ordered LiZnAs₀.₂₅P₀.₇₅ (space group P4̄3m, #215) by PET-OMAD-S (machine-learned potential) → G_VRH 49.86 GPa, polycrystalline Young's modulus (Hill) 119.1 GPa, highest Γ-point phonon frequency of the simulation cell 399.4 cm⁻¹, E_mix (ref. LiZnP and LiZnAs, both F4̄3m) 3.752 meV atom⁻¹, Poisson's ratio from the Hill-averaged bulk and shear moduli 0.194, polycrystalline longitudinal elastic wave velocity vl 5.697 km s⁻¹
NaPCO (space group R3m, #160) by SevenNet-0 (machine-learned potential) → single-crystal elastic constant C11 11.99 GPa, single-crystal elastic constant C12 19.61 GPa, single-crystal elastic constant C13 5.91 GPa, single-crystal elastic constant C33 17.28 GPa, single-crystal elastic constant C44 0.69 GPa
Ti2RuC (space group P63/mmc) by MACE-MPA-0 (machine-learned potential) → single-crystal elastic constant C44 17.25 GPa, Poisson's ratio from the Hill-averaged bulk and shear moduli 0.379, polycrystalline longitudinal elastic wave velocity vl 6.009 km s⁻¹, vt (polycrystal) 2.650 km s⁻¹, Debye temperature ΘD from the average sound velocity 382.0 K
C15 KBi₂ by PBEsol → a-axis length 9.406 Å, D_calc 7.296 g/cm³, mean nearest-neighbor separation 3.517 Å; vs experiment: a = 9.501 Å (synchrotron powder XRD)
sphalerite-type CdTe, -1.5% biaxial strain in the (001) plane by Stillinger-Weber (force field) → strain-induced change in total energy 2.312 meV atom⁻¹, mean in-plane stress (negative in compression) -0.728 GPa
wurtzite InSb (space group P6₃mc, #186), started as Cmc21 by PBEsol → formation energy from the elements -0.06 eV/atom; vs experiment: InSb (F-43m): formation enthalpy = -30.5 kJ/mol, or -0.158 eV/atom
ordered Sc₀.₂₅Ga₀.₂₅Al₀.₅N (space group P4mm, #99), -1% uniaxial strain along [001] by PET-MAD-S 1.6 (machine-learned potential) → average volume per atom 9.3 Å3/atom
Ru₂CuAl (space group I4̄m2, #119) by PBEsol → average DOS within approximately ±0.2 eV of the Fermi level 0.957 states/eV per atom, mean Fermi velocity ⟨vF⟩ 2.616 10⁵ m/s, G_VRH 70.62 GPa, polycrystalline Young's modulus (Hill) 192.1 GPa, single-crystal elastic constant C11 286.1 GPa, single-crystal elastic constant C12 176.1 GPa
B2 CuPd (space group Pm-3m) by MACE-MPA-0 (machine-learned potential) → average volume per atom 13.8 Å3/atom; vs experiment: volume = 13.34 Å³/atom (diffraction)
Ru₃Al (space group Fm3̄m, #225) by r²SCAN (remark: doubtful) → average volume per atom 13.9 Å3/atom
RuCoGa₂ (space group P4/mmm, #123) by SCAN → calculated energy band gap 0.00 eV
ordered CuIn₀.₅Ga₀.₅O₂ (space group R3̄m, #166) by PBEsol → single-crystal elastic constant C33 412.9 GPa, single-crystal elastic constant C44 22.35 GPa, Poisson's ratio from the Hill-averaged bulk and shear moduli 0.364, polycrystalline longitudinal elastic wave velocity vl 5.662 km s⁻¹, vt (polycrystal) 2.614 km s⁻¹, Debye temperature ΘD from the average sound velocity 379.9 K
rock-salt ZrN (space group Fm-3m), -2.25% biaxial strain in the (001) plane by r²SCAN → resistivity ρ at 300 K 12.8 μΩ-cm; vs experiment: unstrained ZrN (fcc, Fm-3m): resistivity = 21 μΩ cm
cubic BP by MS2 → formation energy from the elements -0.53 eV/atom; vs experiment: formation enthalpy = -115.5 kJ/mol, or -0.5984 eV/atom (298 K, fluorine combustion calorimetry)
LiNbO3-type LiOsO3 (space group R3c) by PET-OMAD-S (machine-learned potential) → bulk elastic modulus 157 GPa
LiInSi (space group F4̄3m, #216) by MACE-MPA-0+D3(BJ) (machine-learned potential) → average volume per atom 19.5 Å3/atom